Computed values

With PBE+U, we obtain for Ca2GdAu14Sb [P3m1, no. 156] a magnetic moment of 0.41 μB per atom.
Calculations on Pt2Mo-type VNi2 [Immm, no. 71] (ε_[100] = +4.5%, uniaxial) with PBEsol yield a volume of 11.1 Å³ per atom. Experimentally, unstrained VNi2 (Immm) has a volume of 11.57 Å³/atom (diffraction).
Calculations on Mg2Cd [Cmcm, no. 63] with PBE yield a density of states within about 0.2 eV of the Fermi level of 0.318 states/eV per atom.
Calculations on Ti4Co3Ni5Sn4 [P-43m, no. 215] with PBE (remark: doubtful: the average over energy may be far from the value at the Fermi level itself, and can even change the other way) yield a density of states within about 0.4 eV of the Fermi level of 0.889 states/eV per atom.
Calculations on ThPd [Pnma, no. 62] ((001) biaxial strain, ε = +0.5%) with r2SCAN yield a density of states within about 0.2 eV of the Fermi level of 0.823 states/eV per atom, an energy relative to the unstrained cell of 0.326 meV/atom and a mean in-plane stress, positive in tension of 0.358 GPa.
Calculations on InGa2BN4 [P3m1, no. 156] (under 8 GPa pressure) with LAK yield a hole mass (harmonic mean over directions) of 0.621 m_e.
Calculations on Hf5CN4 [R-3m, no. 166] with PBE yield a lattice constant a of 3.227 Å, a lattice constant c of 39.41 Å, a density of 13.46 g/cm³ and a mean distance to the nearest neighbour of 2.268 Å.
Calculations on Mn3AgN [P-4m2, no. 115] with PBE yield a lattice constant a of 4.005 Å, a lattice constant c of 3.880 Å, a density of 7.648 g/cm³, a mean distance to the nearest neighbour of 2.125 Å, a shortest distance from Mn to its first shell of neighbours of 1.940 Å and a longest distance from Mn to its first shell of neighbours of 2.004 Å.
Calculations on ScInGa2O6 [R3] (-3.6% uniaxial strain along [1-100], other dimensions held) with MACE-MPA-0 (machine-learned potential) yield an energy relative to the unstrained cell of 14.34 meV/atom and a uniaxial stress, positive in tension of -11.65 GPa.
Calculations on rock-salt SiC [Fm-3m] with SCAN (remark: doubtful: it includes the strain energy of another functional's geometry) yield an energy relative to the P3m1 structure of 824.7 meV/atom.
With PBE, we obtain for Cd2SnMgO4 [P4mm] (remark: doubtful) a computed band gap of 0.16 eV.
With SCAN, we obtain for HfTi2SnS8 [C2/m, no. 12] (remark: doubtful: it includes the strain energy of another functional's geometry) a formation energy of -1.26 eV per atom.
Calculations on Sn5Si7 [P3m1, no. 156] ((10-10) biaxial strain, ε = +1.6%) with LDA yield a volume of 25.2 Å³ per atom.
With WC, we obtain for ZnLi [Pm-3m, no. 221] a bulk modulus of 39 GPa.
Calculations on Mn2OSe [P-4m2] with rVV10+U yield a largest spin moment on one atom of 4.310 μB.
With r2SCAN, we obtain for ZrMoTi2Si4 [Pmm2, no. 25] a volume of 15.8 Å³ per atom.
With MACE-MPA-0 (machine-learned potential), we obtain for Zr4Al2SbP [Pm, no. 6] a volume of 19.4 Å³ per atom.
Calculations on NbMn2Al [Fm-3m] (+0.5% biaxial strain in the (001) plane) with PBE yield a magnetic moment of 0.50 μB per atom.
Calculations on HfGeO4 (hafnium germanate) [I41md, no. 109] with r2SCAN yield a lowest optical phonon at the zone centre (negative if imaginary) of 68.98 cm⁻¹.
With PET-OMAD-S (machine-learned potential), we obtain for Al3InP4 [P-43m] (+1% uniaxial strain along [001]) a lowest optical phonon at the zone centre (negative if imaginary) of 83.02 cm⁻¹.
Calculations on SiGe [P-6m2, no. 187] with PET-OMat-S (machine-learned potential) yield a shear modulus (Hill average) of 51.68 GPa, a Young's modulus (Hill average) of 125.4 GPa, an elastic constant C11 of 146.2 GPa, an elastic constant C12 of 43.69 GPa, an elastic constant C13 of 27.04 GPa and an elastic constant C33 of 167.5 GPa.
With MACE-MPA-0 (machine-learned potential), we obtain for ZrTi3Si4 [Pmm2, no. 25] a volume of 15.6 Å³ per atom.
With PBE0@PBE, we obtain for Ga2TeSe [P63mc, no. 186] (under biaxial strain of +3% in the (0001) plane, other dimensions fixed) (remark: doubtful: the step to a band edge, which was taken from another method's bands, may not hold here) a computed smallest direct gap of 0.792 eV. As measured, GaTe0.5Se0.5 (alloy, monoclinic, C2/m) has a band gap of 1.8 eV (nanostructure, photoluminescence).
With vdW-DF-C09, we obtain for MgZn3O4 [P3m1] (-1.5% biaxial strain in the (10-10) plane) a hole mass (harmonic mean over directions) of 0.828 m_e.
With PBE, we obtain for PbSi3C2Ge2 [P3m1, no. 156] a density of states within about 0.2 eV of the Fermi level of 0.190 states/eV per atom.
Calculations on Zn2As2O7 [C2/m] with vdW-DF2 yield a computed smallest direct gap of 1.462 eV.
With PBE, we obtain for Ga7AlSb8 [P3m1] (remark: doubtful: it includes the strain energy of another functional's geometry) a formation energy of -0.15 eV per atom.
Calculations on In3AlO6 [R3] (+2% biaxial strain in the (10-10) plane, other dimensions held) with LDA (remark: doubtful) yield a hole mass (harmonic mean over directions) of 1.574 m_e and an energy relative to the unstrained cell of 10.52 meV/atom.
With HSE06@PBE, we obtain for a sheet of Ge2SeTe a computed smallest direct gap of 0.991 eV.
Calculations on Zn2SeTe [Pmmm] with PBE yield a shear modulus (Hill average) of 33.57 GPa, a Young's modulus (Hill average) of 86.89 GPa, a highest zone-centre vibration of the computed cell of 169.5 cm⁻¹, a Poisson's ratio (Hill average) of 0.294, a longitudinal speed of sound in a polycrystal of 4.203 km/s and a transverse speed of sound in a polycrystal of 2.270 km/s.
With PBEsol, we obtain for Ge2Si4C [Cm, no. 8] ((010) biaxial strain, ε = -3%) a computed band gap of 0.00 eV.
With rVV10, we obtain for Mo4SSe7 [Pm, no. 6] (ε_[100] = +1.2%, uniaxial) (remark: doubtful) an electron effective mass of 0.56 electron masses.